Calculated properties

1. CsNO2 in P3121: r2SCAN+rVV10 E$_{form}$ -1.05 eV atom⁻¹ [measured: CsNO2 (Pm-3m): formation enthalpy = -369.45 kJ/mol (298.15 K)]
2. BiLaO$_5$Re in C2/m: r2SCAN computed minimum vertical gap between the valence and conduction bands 1.06 eV
3. La$_3$O$_6$Sc in R3: r2SCAN magnetic moment 0.00 μ_B/atom
4. Cl$_3$Mo in R-3c: r2SCAN+U+rVV10 E$_{form}$ -1.24 eV atom⁻¹ [measured: Cl3Mo (α, C2/m): formation enthalpy = -403.3 kJ/mol, or -1.045 eV/atom (298.15 K)]
5. BGe$_3$V$_2$Zr$_3$ in P6$_3$/mcm: r2SCAN mean atomic volume 16.0 Å3/atom
6. LiNi$_3$O$_6$ in R3: r2SCAN+U mean atomic volume 8.7 Å3/atom
7. NiSiF6 in R-3: r2SCAN+U E$_{form}$ -3.01 eV atom⁻¹
8. Na2TiIrO6 in P21/c: r2SCAN magnetic moment 0.00 μ_B/atom
9. ClO$_2$PbSb in Cmcm: HSE06 computed bandgap 2.80 eV
10. Ba$_2$Sb in I4/mmm: PBE mean atomic volume 49.8 Å3/atom
11. FeMnTi in Cmcm, spin polarization neglected: r2SCAN bulk modulus B 238 GPa
12. Al$_2$BeO$_4$ in I-42d: r2SCAN mean atomic volume 9.3 Å3/atom [measured: Al2BeO4 (Pnma): volume = 8.14 Å³/atom (diffraction)]